Q: What does r2SCAN+rVV10 give for ordered Rb₀.₅Na₀.₅AgBr₂ (I222)?
A: The energy separation ΔE to the next valence band is 1.35 eV.

Task: estimate the r2SCAN+rVV10 shifted to the HSE06 gap result for Li₂AgSbSe₄ (I4̄).
Answer: RI at 589 nm (polarization ⊥ c) 3.03 and c-axis refractive index at 589 nm 3.32

Q: What does DFT-r2SCAN give for Ta₃AsP₆O₂₄ (R3)?
A: The nearest-neighbour bond length d(P–O) is 1.49 Å, the nearest-neighbour bond length d(Ta–O) is 1.94 Å and the nearest-neighbour bond length d(As–O) is 2.04 Å.

Q: What does DFT-r2SCAN give for Ba2ZnRuO6 (Fm-3m)?
A: The nearest-neighbour bond length d(Ru–O) is 1.93 Å, the nearest-neighbour bond length d(Zn–O) is 2.11 Å and the nearest-neighbour bond length d(Ba–O) is 2.85 Å.

Task: estimate the DFT-HSE06 result for Pt₅TlP (P4/mmm).
Answer: calculated SOC-corrected band gap 0.00 eV

Q: What does r2SCAN+U give for Ra₂FePaO₆ (Fm3̄m)?
A: The occupation n_2p per O atom is 5.0 and the band center ε_2p − E_VBM of occupied O states is -1.98 eV.

Q: What does r2SCAN+rVV10 give for La₅Si₂Sb₂ (Cmce)?
A: The magnetic polarization J is 0.090 T and the spin polarization P at the Fermi energy is 6 %.

Task: estimate the DFT-r2SCAN result for Ag8SiS6 (Pna21).
Answer: volume 20 Å³/atom
As measured, Ag8SiS6 (Pna21) has a volume of 19.59 Å³/atom (diffraction).

Task: estimate the DFT-r2SCAN result for Ag₂Zn₆Ga₃ (P1̄).
Answer: elastic stiffness C24 12.4 GPa, elastic stiffness C25 14.8 GPa, elastic stiffness C26 0.6 GPa, elastic stiffness C34 5.8 GPa, elastic stiffness C35 1.5 GPa and elastic stiffness C36 6.8 GPa

Task: estimate the r2SCAN+rVV10 result for Cu₂InTe₂S (Cc).
Answer: nearest-neighbour bond length d(Cu–S) 2.24 Å, nearest-neighbour bond length d(In–S) 2.49 Å and nearest-neighbour bond length d(Cu–Te) 2.54 Å

Task: estimate the DFT-r2SCAN result for ScZr₂Co₃ (P3̄m1).
Answer: EFG Vzz (Sc) 0.08 ×10²¹ V/m², scandium electric field gradient (EFG) asymmetry parameter 0.00, size of the Sc NMR quadrupolar coupling CQ 0.420 MHz and highest NQR transition frequency for Sc 0.090 MHz

Q: What does DFT-r2SCAN give for Mn₃AlC₂ (P6₃/mmc)?
A: The occupation n_3d per Mn atom is 5.6, the centroid of the occupied Mn 3d PDOS (EF = 0) is -2.97 eV, the occupation n_3p per Al atom is 2.4, the centroid of the occupied Al 3p PDOS (EF = 0) is -3.68 eV, the occupation n_2p per C atom is 3.4 and the centroid of the occupied C 2p PDOS (EF = 0) is -5.02 eV.

Q: What does r2SCAN+rVV10 give for RbAg₂IBr₂ (P2₁/m)?
A: The ΔEf is -0.9 eV per atom.

Task: estimate the DFT-r2SCAN result for Y₂Ir₃PdGa₄ (P4̄m2).
Answer: Re εr at 633 nm wavelength -1.0 and imaginary part of the relative permittivity at 633 nm 17

Task: estimate the DFT-r2SCAN result for Fe2VAl (P4/mmm).
Answer: ΔEf -0.2 eV per atom

Task: estimate the DFT-r2SCAN result for Fe2Pd6Cu (Fmmm).
Answer: nearest-neighbour bond length d(Fe–Pd) 2.55 Å and nearest-neighbour bond length d(Pd–Cu) 2.60 Å